When KInSe2 (C2/c) is measured, the optical gap is 2.71 eV (at an unstated temperature, from a Tauc plot of absorption, on a film). At the HSEsol level, KInSe2 (C2/c) shows a theoretical energy gap of 2.50 eV.